First-principles data

r2SCAN run on RuPt3Cu2Al6 [I4mm] finished: density = 9.863 g/cm³, mean distance to the nearest neighbour = 2.561 Å, lattice constant a = 4.249 Å, lattice constant c = 18.19 Å, mean distance from Ru to its 14 nearest neighbours = 2.769 Å, mean distance from Pt to its 14 nearest neighbours = 2.810 Å
PBEsol run on HfN₃NbZr [#187] finished: density of states within about 0.4 eV of the Fermi level = 0.359 states/eV per atom, shear modulus (Hill average) = 166.2 GPa, Young's modulus (Hill average) = 418.9 GPa, elastic constant C11 = 535.6 GPa, elastic constant C12 = 168.9 GPa, elastic constant C13 = 161.3 GPa
vdW-DF2 run on Se₂Te₂VZr [#156] finished: density of states within about 0.2 eV of the Fermi level = 0.606 states/eV per atom, spin polarisation near the Fermi level = 72.26 %, largest spin moment on one atom = 1.450 μB
r2SCAN run on La₂O₆SnSr [#146] finished: volume = 15.7 Å³ per atom
r2SCAN run on As₂Cd₂Sr [#164] finished: density = 5.915 g/cm³, mean distance to the nearest neighbour = 2.825 Å, lattice constant a = 4.484 Å, lattice constant c = 7.452 Å, mean distance from the Cd site to its 11 nearest neighbours = 3.326 Å [observed: a = 4.46, c = 7.42 Å]
PET-MAD-S 1.6 (machine-learned potential) run on ordered In₀.₂₅Al₀.₇₅P₀.₂₅Sb₀.₇₅ [#160] finished: volume = 28.5 Å³ per atom
PBEsol run on AuSbSn [#129] finished: volume = 23.9 Å³ per atom
HSE06 run on Ca₂FeO₆W [#225] (remark: doubtful: the run may have ended in a false, metastable or unconverged electronic or spin state) finished: computed band gap = 2.76 eV
PBEsol+DMFT run on W4Mo [P-1] finished: largest lasting moment of a d shell in the paramagnet = 0.000 μB, largest instantaneous moment of a d shell = 1.714 μB, mass enhancement of the quasiparticles = 1.020
WC run on ordered InAs₀.₅Sb₀.₅ [#8] finished: computed band gap = 0.00 eV [observed: InAs0.5Sb0.5 (alloy, zinc blende, F-43m): band gap = 0.11 eV (film, 5 K, magneto-infrared transmission)]
vdW-DF3-opt2 run on AgPd₂Zn [#123] finished: density of states within about 0.2 eV of the Fermi level = 0.246 states/eV per atom, mean Fermi velocity = 9.292 10⁵ m/s
PET-OMAD-S (machine-learned potential) run on B₄CuTi₃ [#47] finished: formation energy = -0.86 eV per atom
r2SCAN run on Al₄Ge₄ScY₃ [#8] finished: volume = 19.7 Å³ per atom
MACE-MPA-0 (machine-learned potential) run on CsLiMgO₂ [#12] finished: volume = 16.1 Å³ per atom
r2SCAN run on ordered In₀.₅Ga₀.₅As₀.₅Sb₀.₅ [#156] finished: volume = 28.9 Å³ per atom
MS-B86bl run on BeCd2ZnTe4 [I-4] finished: hole mass (harmonic mean over directions) = 0.237 m_e
r2SCAN run on hexagonal Si₂W, +1% equibiaxial strain in (101̄0) finished: energy relative to the unstrained cell = 4.469 meV/atom, mean in-plane stress, positive in tension = 5.275 GPa
MACE-MPA-0 (machine-learned potential) run on Pd₄W [#87] finished: elastic constant C44 = 125.8 GPa, Poisson's ratio (Hill average) = 0.324, longitudinal speed of sound in a polycrystal = 4.957 km/s, transverse speed of sound in a polycrystal = 2.530 km/s, elastic Debye temperature = 340.3 K
PBEsol run on Al₃CuNiPdY₃ [#174] finished: density of states within about 0.2 eV of the Fermi level = 0.767 states/eV per atom, shear modulus (Hill average) = 33.64 GPa, Young's modulus (Hill average) = 90.46 GPa, elastic constant C11 = 134.3 GPa, elastic constant C12 = 62.42 GPa, elastic constant C13 = 90.92 GPa
vdW-DF3-opt1 run on Ga₃PdSr₂ [#187] finished: density of states within about 0.4 eV of the Fermi level = 0.599 states/eV per atom
MACE-MPA-0 (machine-learned potential) run on ordered Cs₀.₅Rb₀.₅CaBi [#99] (remark: without LO-TO splitting) finished: highest zone-center phonon frequency = 159 cm⁻¹
SCAN+rVV10 run on SrSn5Te6 [C2/m] (remark: doubtful: it includes the strain energy of another functional's geometry) finished: formation energy = -0.47 eV per atom
rev-vdW-DF2 run on rosiaite-type CaO₆Sb₂, -3% equibiaxial strain in (0001) (remark: doubtful) finished: hole mass (harmonic mean over directions) = 3.433 m_e
LDA run on Sn3S2BrCl [Cm] (remark: doubtful: it relaxed to a cell whose proportions differ from the given one's by over 8%) finished: mean electron effective mass = 0.24 electron masses
r2SCAN run on As₂SSc₃ [#71] finished: lattice constant a = 3.811 Å, lattice constant b = 5.394 Å, lattice constant c = 11.44 Å, density = 4.475 g/cm³, mean distance to the nearest neighbour = 2.694 Å
BLYP run on LaSe₂ [#71], +1.5% equibiaxial strain in (010) finished: volume = 32.7 Å³ per atom
r²SCAN+SOC run on Cr3Si-type Nb₃Rh, under biaxial strain of +1.5% in the (001) plane, other dimensions fixed finished: density of states within about 0.2 eV of the Fermi level = 0.655 states/eV per atom, energy relative to the unstrained cell = 11.85 meV/atom, mean in-plane stress, positive in tension = 7.189 GPa
B1WC run on Th3P4 [R-3m] finished: computed smallest direct gap = 0.370 eV [observed: Th3P4 (Th3P4 type, I-43d): band gap = 0.43 eV]
PBEsol run on O₂PbZn [#62], P = 8 GPa finished: static dielectric constant = 38.7
PBEsol run on O₂SeY₂ [#164], under uniaxial strain of -3% in the [112̄0] direction (remark: without LO-TO splitting) finished: highest zone-center phonon frequency = 456 cm⁻¹
MACE-MPA-0 (machine-learned potential) run on Fe4AlGe3 [Im-3m] finished: volume = 11.6 Å³ per atom
PBEsol+SOC run on RhTi₃ [#223], using the Ti₃Au cell parameters finished: density of states within about 0.2 eV of the Fermi level = 1.541 states/eV per atom